DFT results

crystal, space group, system, theory, remark, result, experimental value
HfTi₅N₆, #12, (010) in-plane biaxial strain of +1.6%, PET-MAD-S 1.6 (machine-learned potential), -, energy difference ΔE with respect to the unstrained lattice 7.425 meV atom⁻¹; ⟨σ∥⟩ (tension positive) 7.255 GPa, -
zinc-blende ZnS, #216, -1.6% uniaxial strain parallel to [110], DFT (PBE), without LO-TO splitting, highest optical phonon frequency at Γ 266 cm⁻¹, unstrained ZnS (F-43m): highest zone-centre phonon = 276.9 cm⁻¹ (inelastic neutron scattering at room temperature)